When NaLi2SeCl (I4mm) is calculated with PET-OMAD-S (machine-learned potential), the volume per atom is 22.0 Å3/atom.

We ran DFT (r2SCAN) on LiHfPtTl (F-43m) and found that its electron band mass is 1.17 mₑ.

When TiIr3 (R-3m) is calculated with MS1, the density of states N(E) averaged over approximately EF ± 0.4 eV is 0.704 states/eV per atom.

Experimentally, ZrN (Fm-3m) has a plasma energy of 8.08 eV (film, Drude-Lorentz fit to a published dielectric function), a plasma energy of 7.66 eV (film, 295 K, Drude-Lorentz fit to published optical spectra) and a plasma energy of 7.35 eV (film, 295 K, Drude-Lorentz fit to published optical spectra). We ran DFT-PBEsol on rock-salt ZrN (Fm-3m) (uniaxial strain ∥ [111]: -1.5%) and found that its density of states N(E) averaged over approximately EF ± 0.2 eV is 0.321 states/eV per atom, its ⟨vF⟩ is 10.26 10⁵ m/s, its isotropically averaged Drude plasma energy is 8.882 eV, its free-carrier plasma energy in the ab plane is 8.890 eV, its Drude ħω_p (c-axis component) is 8.865 eV and its product of resistivity and electron mean free path, averaged over directions is 6.624 10⁻¹⁶ Ω m².

We ran SCAN on Al4P2AsSb (Pmm2) and found that its formation energy is -0.53 eV per atom.

When LiScNiSi (F-43m) (biaxially strained by +1.2% in the (001) plane) is calculated with DFT (r2SCAN) (remark: without LO-TO splitting), the highest optical phonon frequency at Γ is 449 cm-1.

When ordered HgSe0.5Te0.5 (R3m) is calculated with DFT (r2SCAN) (remark: without LO-TO splitting), the highest optical phonon frequency at Γ is 167 cm-1.

When YTiInAl (P4mm) is calculated with DFT-PBEsol (remark: not the ground state), the density of states N(E) averaged over approximately EF ± 0.2 eV is 0.789 states/eV per atom, the ⟨vF⟩ is 2.527 10⁵ m/s, the near-EF spin polarization is 6.70 %, the elastic stiffness coefficient c11 is 76.09 GPa, the elastic stiffness coefficient c12 is 94.13 GPa and the elastic stiffness coefficient c13 is 68.32 GPa.

We ran DFT (r2SCAN) on AlBN2 (P-4m2) (at 2 GPa) and found that its ΔV/V0 is -0.706 %.

We ran hybrid DFT (HSE06) on Ca3BPO3 (P63/mmc) and found that its calculated direct band gap is 3.303 eV.

When HfPtCu2 (P4/mmm) is calculated with hybrid DFT (HSE06) (remark: without LO-TO splitting), the highest optical phonon frequency at Γ is 176 cm-1.

When VOsSb (F-43m) is calculated with PET-OMat-S (machine-learned potential), the bulk modulus B0 is 142 GPa.

When Ta6O (C2/m) (biaxially strained by -2.4% in the (001) plane) is calculated with hybrid DFT (HSE06), the volume per atom is 15.8 Å3/atom.

When La2Ag3AuSi4 (C222) (pressurized to 4.5 GPa) is calculated with HSE12, the volume per atom is 18.9 Å3/atom.

When Sc3Ga4Si2 (P-62m) is calculated with PET-MAD-S 1.6 (machine-learned potential), the elastic stiffness coefficient c44 is 33.26 GPa, the Poisson's ratio νH in the Hill approximation is 0.319, the isotropic aggregate VP is 5.091 km/s, the transverse wave speed cT in a polycrystalline solid is 2.623 km/s and the Debye temperature ΘD from the average sound velocity is 337.0 K.

Measurements on MgSiP2 (I-42d) find a band gap of 2.03 eV (chalcopyrite). When chalcopyrite MgSiP2 is calculated with DFT (LDA), the calculated direct band gap is 1.133 eV.

When Cd3PBr2Cl (Pm) is calculated with PET-OMAD-S (machine-learned potential), the bulk modulus B0 is 14 GPa.

When Co6Zn3Si2Ge (Cmmm) is calculated with DFT (LDA), the density of states N(E) averaged over approximately EF ± 0.4 eV is 0.569 states/eV per atom.

We ran hybrid DFT (HSE06) on Ba2MgCdGa6 (C222) and found that its volume per atom is 23.9 Å3/atom.

When RuCoAl (Cmcm) (biaxially strained by +1.6% in the (001) plane) is calculated with DFT (r2SCAN), the unit-cell edge length a is 4.284 angstrom, the unit-cell parameter b is 8.837 angstrom, the lattice parameter c is 4.184 angstrom, the crystallographic density Dx is 7.841 g/cm^3, the average nearest-neighbor distance ⟨dNN⟩ is 2.470 angstrom and the shortest bond length from Co to its first coordination sphere is 2.466 angstrom.

When MgAg2SnSe4 (P-42m) (+3% uniaxial deformation along [001], cell otherwise fixed) is calculated with hybrid DFT (HSE06), the calculated electronic band gap is 0.96 eV.

When CdZn5S5Se (P3m1) is calculated with DFT (r2SCAN), the formation energy is -0.92 eV per atom.

We ran B3PW91 on HfSiO4 (I41/amd) and found that its calculated direct band gap is 7.844 eV.

We ran DD-RSH-CAM on LiCdPTe4 (I-4) and found that its calculated electronic band gap is 1.53 eV.